First-principles data

With GGA-PBEsol, we obtain for Ga6AlP2As5 in R3m (-1% uniaxial strain along [0001]) an electron band mass of 0.07 m0. With PET-OMAD-S (machine-learned potential), we obtain for Pd2LaAs2 in I4/mmm, tetragonal (+1% isotropic strain within the (001) plane) (remark: without LO-TO splitting) a highest-frequency Γ mode without LO–TO splitting of 242 cm⁻¹. Calculations on La3Ti2N3O4 in I-4m2 with vdW-DF-cx yield an electron band mass of 0.43 m0. Calculations on Fe2Sr2O5 in Cc, monoclinic with PBE+U yield a magnetization M of 0.00 μB per atom. With GGA-PBEsol, we obtain for gamma-Si3N4 an electron band mass of 0.38 m0. As measured, Si3N4 (amorphous) has an electron mass of 0.5 m_e (film, approximate value). Calculations on wurtzite GaP in P63mc (+1% uniaxial strain along [1-100]) with HSE06@PBE yield a calculated bandgap of 2.05 eV. In experiments on GaP (P63mc), the band gap is 2.19 eV (nanostructure, film, 10 K, photoluminescence excitation). Calculations on MoWSSe3 in P3m1, trigonal (-1% isotropic strain within the (0001) plane) with CHGNet 0.3.0+D3(BJ) (machine-learned potential) yield a strain energy per atom of 2.447 meV atom⁻¹ and a half-trace of the in-plane stress tensor (compression negative) of -1.946 GPa. Calculations on beta-tin-type InSb in I-4m2, tetragonal (-0.8% isotropic strain within the (001) plane) with GGA-PBEsol (remark: doubtful) yield a strain energy per atom of 1.862 meV atom⁻¹. With GGA-PBE, we obtain for cubic perovskite MoSrO3 a formation energy from the elements of -2.40 eV per atom. In the lab, it shows a formation enthalpy of -295.6 kcal/mol (298 K). With EAM (force field), we obtain for ZrCu in Cmcm, orthorhombic (-1.5% isotropic strain within the (100) plane) (remark: doubtful: it relaxed to a cell whose proportions differ from the given one's by over 8%) a strain energy per atom of 3.941 meV atom⁻¹ and a half-trace of the in-plane stress tensor (compression negative) of -2.190 GPa. Calculations on HfNF in F-43m with PET-MAD-S 1.6+D3(BJ) (machine-learned potential) yield a lowest zone-center optical phonon frequency (negative if imaginary) of 232.4 cm⁻¹. With GGA-PBEsol, we obtain for nitratine (NaNO3) (uniaxial strain ∥ [11-20]: +0.5%) an electron band mass of 2.43 m0. Calculations on GaCuMg4O6 in P2/m, monoclinic (at 2 GPa) with mBJ (remark: doubtful) yield a hole eff. mass (directional harmonic avg.) of 4.481 m0. With PET-OMat-S (machine-learned potential), we obtain for ordered Ga0.5Al0.5N in P3m1, trigonal (17% unlike-species pairs, P3m1 ordering) a formation energy from the elements of -0.99 eV per atom. With GGA-PBEsol, we obtain for WNiBa2O6 in Fm-3m, cubic a formation energy from the elements of -2.41 eV per atom. With DFT-LDA, we obtain for Cs2TeCl6 in Fm-3m, cubic a cell volume per atom of 28.3 Å³/atom. Experiment gives it a volume of 31.65 Å³/atom (diffraction). With PBE+D3(BJ), we obtain for 1T-HfS2 in P-3m1, trigonal (+1.6% isotropic strain within the (0001) plane) a calculated bandgap of 0.95 eV. As measured, unstrained HfS2 (P-3m1) has a band gap of 2.0 eV (indirect). With PW91, we obtain for YScAlN3 in Imm2 a hole eff. mass (directional harmonic avg.) of 0.391 m0. Calculations on cubic perovskite FeLaO3 (at 5 GPa) with PBEsol+U (remark: doubtful) yield a magnetization M of 1.00 μB per atom. In experiments on FeLaO3 (orthorhombic perovskite, Pnma) at ambient pressure, the saturation moment per atom is 0.0088 μB (single crystal, in a saturating field, weak ferromagnetic moment of canted antiferromagnet). With GGA-PBEsol, we obtain for ordered Ga0.5Al0.5P in Pmn21, orthorhombic (-1.5% isotropic strain within the (001) plane) a static dielectric constant ε0 of 11.4. Calculations on WSSe in P-3m1, trigonal (uniaxial strain ∥ [1-100]: -2.4%) with GW (G0W0 from PBE) yield a calculated bandgap of 1.14 eV. In experiments on WSSe (P3m1), the optical gap is 1.89 eV (film, 1 layer, 4 K, reflectance contrast and photoluminescence). With PET-OMat-S (machine-learned potential), we obtain for AlNiRhRu in F-43m, cubic a longitudinal wave speed cL in a polycrystal of 5.838 km/s, an isotropic aggregate VS of 2.995 km/s and a ΘD (elastic) of 423.6 K. Calculations on BiCs3 in Fm-3m, cubic with PET-OMat-S (machine-learned potential) yield an elastic stiffness constant C11 of 7.69 GPa, an elastic stiffness constant C12 of 8.05 GPa and an elastic stiffness constant C44 of 6.59 GPa. Calculations on Ti2ZrHfO8 in Pm, monoclinic with r²SCAN (remark: doubtful) yield an electron band mass of 2.60 m0. With revPBE, we obtain for ReO3-type ScF3 a cell volume per atom of 17.1 Å³/atom. When ScF3 (Pm-3m) is measured, the volume is 16.15 Å³/atom (300 K, diffraction). With GGA-PBEsol, we obtain for AlGa3In2P6 in Cm, monoclinic a formation energy from the elements of -0.35 eV per atom. With GFN1-xTB (tight binding), we obtain for SnGe7Si4 in P3m1 (+1% biaxial strain in the (0001) plane) a strain energy per atom of 1.953 meV atom⁻¹ and a half-trace of the in-plane stress tensor (compression negative) of 1.326 GPa. Calculations on GaAgPtZn in F-43m, cubic with MACE-MPA-0 (machine-learned potential) yield an elastic stiffness constant C11 of 86.16 GPa, an elastic stiffness constant C12 of 127.1 GPa and an elastic stiffness constant C44 of 11.65 GPa. With GGA-PBE, we obtain for ordered Mg0.5Zn0.5O in C2, monoclinic a calculated minimum vertical band gap of 1.933 eV. In experiments on Mg0.5Zn0.5O (alloy, P63mc), the band gap is 4.5 eV (film). Calculations on CsIF2 in R-3m, rhombohedral with PBE0 yield a calculated minimum vertical band gap of 4.936 eV. Calculations on SnGe4SeTe4 in Cm, monoclinic (-1% isotropic strain within the (010) plane) with GGA-PBEsol yield a cell volume per atom of 25.7 Å³/atom. With GGA-PBE, we obtain for SnGeSeTe in P4mm, tetragonal a formation energy from the elements of -0.26 eV per atom.